tetragonal ordered Cs1.5K0.5S [P-4m2], barium on the cesium site (Ba_{Cs}) (site 2 of 3), 1 in 12 by HSE06 => theoretical widest gap in the density of states around E_F 2.261 eV, total spin moment per cell 1 μB, largest single-site spin moment (m_max) 0.005 μB
trigonal SnB2O3F2 [P31m] by HSE06 => theoretical widest gap in the density of states around E_F 5.802 eV, theoretical HOMO-LUMO energy gap ΔE_HL 5.802 eV [experimental value: band gap = 5.1 eV (powder, UV-vis reflectance)]
wolframite-type MgWO4, erbium on the tungsten site (Er_{W}), 1 in 4 by HSE06 (remark: doubtful) => theoretical widest gap in the density of states around E_F 2.733 eV [experimental value: undoped MgWO4 (wolframite, P2/c): band gap = 4.06 eV (direct, optical absorption)]
LiNbO3-type ZnGeO3 [R3c], S substituting for O, 1 in 24 by HSE06 => theoretical widest gap in the density of states around E_F 2.738 eV, theoretical HOMO-LUMO energy gap ΔE_HL 2.738 eV